Simulation summary

[PBE] A15 Nb3Al (space group Pm-3n) (remark: doubtful: it includes the strain energy of another functional's geometry): energy of formation = -0.17 eV per atom [measured: formation enthalpy -77 kJ/mol (powder, 298 K, Knudsen effusion vapour pressure)]
[revPBE] Ta3MoS7Se (space group P3m1) (remark: doubtful: it includes the strain energy of another functional's geometry): energy of formation = -0.99 eV per atom
[PBEsol] tetragonal GeSi₅N₈ (space group I4̄): energy of formation = -1.01 eV per atom
[PBE] cubic BiF₃ (space group Fm3̄m): energy of formation = -2.17 eV per atom [measured: formation enthalpy -904 kJ/mol, or -2.34 eV/atom (cubic)]
[PBEsol] tetragonal NbCrC (space group P4/nmm): energy of formation = -0.42 eV per atom
[PBEsol] hexagonal Ru₃Ge₂ (space group P6̄m2): energy of formation = 0.08 eV per atom
[PBE] hexagonal Cu₅Co₃ (space group P6̄m2): energy of formation = 0.42 eV per atom
[PBE] orthorhombic Nb₂Se₅ (space group Pmmn) (remark: doubtful: it includes the strain energy of another functional's geometry): energy of formation = -0.42 eV per atom
[vdW-DF2] monoclinic SnPtSe₄ (space group P2/m): energy of formation = -0.33 eV per atom
[SCAN] Pb2RuNbO6 (space group P4/mmm) (remark: doubtful: it includes the strain energy of another functional's geometry): energy of formation = -1.73 eV per atom
[LDA] HfSeTe (space group P-3m1) (remark: doubtful: it includes the strain energy of another functional's geometry): energy of formation = -0.92 eV per atom
[PBE] rhombohedral TaNbC₂ (space group R3̄m): energy of formation = -0.66 eV per atom
[MACE-MPA-0 (machine-learned potential)] monoclinic IrCo₂NiSi₄ (space group Pm) (remark: doubtful: it relaxed to a cell whose proportions differ from the given one's by over 8%): energy of formation = -0.57 eV per atom
[PBE] tetragonal HfZrSe₄ (space group P4̄m2): energy of formation = -1.05 eV per atom
[r²SCAN] orthorhombic MnTaC₂ (space group Amm2) (remark: doubtful: it includes the strain energy of another functional's geometry): energy of formation = 0.56 eV per atom
[LAK] orthorhombic Rb₂Ge₂Cl₃I₃ (space group Pmmm) (remark: doubtful: it includes the strain energy of another functional's geometry): energy of formation = -1.21 eV per atom